Computed values

| formula | space group | system | method | remark | result | measured |
|---|---|---|---|---|---|---|
| Pd₂₀Sb₇ | R-3 | - | r²SCAN | - | modulus of elasticity in shear 30 GPa; Young's modulus E 85 GPa | - |
| Al₇Te₈I₅ | P1 | - | HSE06 | - | calculated lowest direct bandgap 2.74 eV; calculated E_gap with SO coupling 2.57 eV | - |
| Cs₂NaGdH₂F₄ | P-3m1 | - | r²SCAN | - | calculated band gap 3.14 eV | - |
| CaRu₂O₆ | P-31m | - | r²SCAN+rVV10 | - | formation energy from the elements -1.69 eV/atom | - |
| GaTeI | Pnma | - | QSGW with the vertex | - | vertex-corrected QSGW band gap 3.05 eV; lowest direct QP bandgap (QSGW incl. vertex correction) 3.05 eV | - |
| CsCuAl2Se4 | Ima2 | - | HSEsol | - | magnetization M 0.00 μB/atom | - |
| Pb2AcBr2F5 | P63/mmc | (0001) surface | r²SCAN+rVV10 | - | ionisation energy 7.23 eV | - |
| BaVO₃Cl | Pnma | - | r²SCAN | - | formation energy from the elements -2.89 eV/atom | - |
| Sc₃InO₆ | R3 | - | r²SCAN | - | bulk modulus B 186 GPa | - |
| CsK3Si2As4 | Cm | - | HSE06 | - | calculated lowest direct bandgap 2.14 eV; calculated E_gap with SO coupling 1.66 eV | - |
| BaAg₂SiSe₄ | I222 | - | r²SCAN+rVV10 | - | crystal density 5.61 g/cm3; formation energy with respect to competing phases -13 meV per atom; E_coh 3.94 eV/atom | BaAg2SiSe4 (tetragonal, I-42m): density = 5.631 g/cm³ (calculated from X-ray cell) |
| CaPbMg₇Si₇F₄₈(0001) slab | R3 | - | r²SCAN | - | E_surf 0.70 J m⁻² | - |
| Cs₂AuTl₂In₄ | I4/mmm | - | PBEsol | - | modulus of elasticity in shear 10 GPa; Young's modulus E 24 GPa | - |
| Mg₇Nb₂O₆N₃ | P-3m1 | - | r²SCAN | - | V/N 9.8 A^3/atom | - |
| Y₂MgAs₂Te(001) slab | P4/nmm | - | r²SCAN+rVV10 | - | E_surf 0.28 J m⁻² | - |
| wolframite InTaO4 | P2/c | - | r²SCANh | - | calculated band gap 5.18 eV | - |
| CaLaGa₃OS₆ | P2₁ | - | HSE06 | - | calculated lowest direct bandgap 3.86 eV; calculated E_gap with SO coupling 3.82 eV; crystal density 3.75 g/cm3; formation energy with respect to competing phases -7 meV per atom | - |
| Ba₅Ni₂Bi(101) slab | I4/mcm | - | r²SCAN | perhaps lowered by a distortion | E_surf 0.38 J m⁻² | - |
| LaAl₂ (lanthanum dialuminide) | P6/mmm | (0001) facet | r²SCAN | - | E_surf 1.21 J m⁻² | - |
| Sc₂O₂Se | P6₃/mmc | - | r²SCAN+rVV10 | - | formation energy from the elements -3.28 eV/atom | - |
| Pt2Ga3 | R-3m | - | r²SCAN+rVV10 | - | V/N 15.2 A^3/atom | Pt2Ga3 (P-3m1): volume = 15.95 Å³/atom (diffraction) |
| ErNiAl4Ge2 | R-3m | (0001) surface, no spin | LDA | - | work function 2.80 eV | - |
| Nd2Ni2Sn | Immm | - | r²SCAN | - | modulus of elasticity in shear 26 GPa; Young's modulus E 71 GPa | - |
| Mn2Ti7N9 | Fm-3m | - | r²SCAN | - | modulus of elasticity in shear 156 GPa; Young's modulus E 387 GPa | - |
| Ni₆RuZn(101) slab | I4₁/amd | - | r²SCAN | - | E_surf 2.22 J m⁻² | - |
| MgSi2O5 | Pbam | (010) surface | r²SCAN | - | ionisation energy 8.07 eV | - |
| Tl₂Te (thallium(I) telluride) | P-3m1 | (01-11) facet | r²SCAN+rVV10 | perhaps lowered by a distortion | E_surf 0.26 J m⁻² | - |
| TaReO₆ | P4/n | - | r²SCAN+rVV10 | - | formation energy from the elements -2.28 eV/atom | - |
| InAlCl4 | P212121 | - | r²SCAN | - | V/N 30.8 A^3/atom | InAlCl4 (Pnma): volume = 29.78 Å³/atom (298 K, diffraction) |
| Mg₆TiO₈ | Cmcm | - | HSE06 | - | calculated band gap 5.37 eV | - |
| HoIrPb | P-62m | - | r²SCAN | - | V/N 21.6 A^3/atom | - |
| CdF₂·H₂O | P2₁ | - | r²SCAN+rVV10 | - | formation energy from the elements -1.76 eV/atom | - |